First-principles data

CdAlAsTe in R3m was studied in HSE06, where its computed smallest direct gap equals 1.09 eV, its density equals 5.02 g/cm³ and its energy relative to competing phases equals 124 meV per atom.

Within r²SCAN, RaB6 in Pm-3m, cubic is found to have a computed smallest direct gap of 0.35 eV.

K5Ge2Se5 in P-1, triclinic was studied in HSE06, where its computed smallest direct gap equals 2.07 eV and its computed SOC-corrected band gap equals 2.04 eV.

TiZnAg2Se4 in I-42m, tetragonal was studied in HSE06, where its computed smallest direct gap equals 1.88 eV.

Within HSE06+D3, Cu2AgAsSe4 in I-42m, tetragonal is found to have a computed smallest direct gap of 0.69 eV, a computed SOC-corrected band gap of 0.64 eV, a density of 5.95 g/cm³ and an energy relative to competing phases of 6 meV per atom.

PbCa2GeTe4 in Cm, monoclinic was studied in HSE06, where its computed smallest direct gap equals 1.49 eV.

Al2CuKTe4 in I4_1/acd, tetragonal was studied in HSE06, where its computed smallest direct gap equals 2.67 eV.

PtCs2Te4Se12 in P-4b2, tetragonal was studied in HSE06, where its computed smallest direct gap equals 1.16 eV.

Within HSE06, Ge4Si5O18 in C2 is found to have a computed smallest direct gap of 6.69 eV.

BeAl2CSe2 in I-4m2 was studied in HSE06, where its computed smallest direct gap equals 2.68 eV.

AlSc2LaTe6 in Cmc2_1, orthorhombic was studied in HSE06, where its computed smallest direct gap equals 1.61 eV, its density equals 5.05 g/cm³ and its energy relative to competing phases equals 68 meV per atom.

Within HSE06, NbTiLa2O3N3 in R3, rhombohedral is found to have a computed smallest direct gap of 2.51 eV and a computed SOC-corrected band gap of 2.41 eV.

Within r2SCAN+rVV10, Hg3SeS2 in Pnma, orthorhombic is found to have a computed smallest direct gap of 0.14 eV.

AuKS in Cmcm, orthorhombic was studied in HSE06, where its computed smallest direct gap equals 3.25 eV and its computed SOC-corrected band gap equals 2.83 eV.

Within HSE06, V2ZnMg2O8 in Cmce, orthorhombic is found to have a computed smallest direct gap of 4.97 eV, a density of 3.97 g/cm³ and an energy relative to competing phases of 8 meV per atom.

AuRa2As in Fm-3m, cubic was studied in HSE06, where its computed smallest direct gap equals 1.20 eV.

Cd4Se3S in Pmn2_1, orthorhombic was studied in HSEsol, where its computed smallest direct gap equals 1.62 eV, its computed SOC-corrected band gap equals 1.51 eV, its density equals 5.51 g/cm³ and its energy relative to competing phases equals 2 meV per atom.

SnHfCa2O6 in R3, rhombohedral was studied in HSE06, where its computed smallest direct gap equals 5.41 eV.

ScInS2 in R-3m was studied in HSE06, where its computed smallest direct gap equals 2.12 eV.

Y4CdMo3O16 in P2/c was studied in r²SCAN, where its computed smallest direct gap equals 2.07 eV.

Ga2HgGe2Si4Se2 in P-3m1, trigonal was studied in r2SCAN+rVV10, where its computed smallest direct gap equals 0.61 eV.

Au3TlS2 in Ima2, orthorhombic was studied in HSE06, where its computed smallest direct gap equals 1.57 eV.

Within HSE06, MgErRbBr6 in P312, trigonal (remark: 4f levels left out) is found to have a computed smallest direct gap of 5.66 eV and a computed SOC-corrected band gap of 5.48 eV.

In the lab, SnO2 (P42/mnm) shows a band gap of 3.6 eV (bulk). In the lab, SnO2 (rutile, P42/mnm) shows a band gap of 3.8 eV (powder, UV-vis-NIR diffuse reflectance). tin(IV) oxide in P4_2/mmc, tetragonal was studied in HSE06, where its computed smallest direct gap equals 2.38 eV and its computed SOC-corrected band gap equals 2.39 eV.

ZrSnSi2Se6 in C2 was studied in HSE06, where its computed smallest direct gap equals 1.81 eV.

Within HSE06+D3, biphenyl (C12H10) is found to have a computed smallest direct gap of 4.29 eV, a density of 1.28 g/cm³ and an energy relative to competing phases of 147 meV per atom.

HfThO4 in P2_1/c, monoclinic was studied in HSE06, where its computed smallest direct gap equals 6.42 eV, its density equals 9.72 g/cm³ and its energy relative to competing phases equals 64 meV per atom.

Be3SrO4 in P-62c, hexagonal was studied in HSE06, where its computed smallest direct gap equals 5.73 eV and its computed SOC-corrected band gap equals 5.71 eV.

Within HSE06, niobium(IV) oxide in P2_1/c, monoclinic is found to have a computed smallest direct gap of 1.57 eV.

Measurements on ZnMgO2 (alloy, P63mc) find a band gap of 4.5 eV (film). ZnMgO2 in Pna2_1, orthorhombic was studied in HSE06, where its computed smallest direct gap equals 3.87 eV, its density equals 4.26 g/cm³ and its energy relative to competing phases equals 40 meV per atom.

W3TaBa2N9 in P6_3/m, hexagonal was studied in r²SCAN, where its computed smallest direct gap equals 2.10 eV.

Within HSE06, MoMg3O6 in R3, rhombohedral is found to have a computed smallest direct gap of 4.02 eV.